Computed values

TiCoGe (P-62m, no. 189), +1.2% equibiaxial strain in (11-20)
functional: PET-OMat-S (machine-learned potential)
volume: 14 Å³ per atom

ThReB4 (Cmmm, no. 65), +2% equibiaxial strain in (001)
functional: DFT (PBEsol)
volume: 11 Å³ per atom

CsAgCrF6 (Imma, no. 74)
functional: PBE+U
volume: 18 Å³ per atom

Y3In2Al2GaN8 (Cm, no. 8)
functional: DFT (r2SCAN)
volume: 12 Å³ per atom

TlAuNBi (R3m), at 3 GPa
functional: DFT (PBE)
volume: 23 Å³ per atom

ordered PtGe0.5Si0.5 (P4/mmm, no. 123), at 8 gigapascals
functional: DFT (PBE)
volume: 15 Å³ per atom

NaIn (Fd-3m)
functional: DFT (PBEsol)
volume: 25 Å³ per atom
lab value: volume 24.63 Å³/atom (diffraction)

LaAlO3 (R3m, no. 160)
functional: MACE-MPA-0 (machine-learned potential)
volume: 14 Å³ per atom
lab value: LaAlO3 (Pm-3m): volume 11.11 Å³/atom (diffraction)

BeGa2O4 (P2_1/m, no. 11)
functional: WC
volume: 11 Å³ per atom

half-Heusler DyPtBi
functional: DFT (PBE)
remark: not the ground state
volume: 26 Å³ per atom

NbSSe (P-6m2)
functional: PBE+D3(BJ)
volume: 20 Å³ per atom

Mo2Si5C7 (R3m, no. 160), at 4 gigapascals
functional: SevenNet-l3i5 (machine-learned potential)
volume: 11 Å³ per atom

Mg3S2Se (P3m1, no. 156), at 4 gigapascals
functional: MACE-MPA-0 (machine-learned potential)
volume: 23 Å³ per atom

wurtzite BeO (P6_3mc, no. 186), under uniaxial strain of -3% in the [0001] direction
functional: SevenNet-l3i5 (machine-learned potential)
volume: 7 Å³ per atom
lab value: unstrained BeO (P63mc): volume 6.90 Å³/atom (diffraction)

TiPt3Al8 (C222, no. 21)
functional: DFT (PBE)
volume: 17 Å³ per atom

Bi2O3 (P42/mcm)
functional: DFT (r2SCAN)
volume: 17 Å³ per atom
lab value: Bi2O3 (P-421c): volume 16.91 Å³/atom (diffraction)

InGaTe2 (P63mc)
functional: PET-OMat-S+D3(BJ) (machine-learned potential)
volume: 33 Å³ per atom

HfZrS3Se (P3m1), +2.4% biaxial strain in the (0001) plane
functional: PBE+D3(BJ)
volume: 23 Å³ per atom

In2GaAl3N6 (P3m1, no. 156), at 10 gigapascals
functional: DFT (PBE)
volume: 12 Å³ per atom

PbMgSeTe (R3m)
functional: DFT (PBE)
volume: 28 Å³ per atom

GeBiSbTe4 (I-4m2, no. 119)
functional: DFT (PBE)
volume: 34 Å³ per atom

CuSbTe2 (R3m, no. 160), at 4 gigapascals
functional: PET-MAD-S 1.6 (machine-learned potential)
volume: 24 Å³ per atom

Cd6As3P (R-3m)
functional: DFT (LDA)
volume: 24 Å³ per atom

AlB3N4 (Pmm2), at 2 GPa
functional: PBE+D3(BJ)
volume: 10 Å³ per atom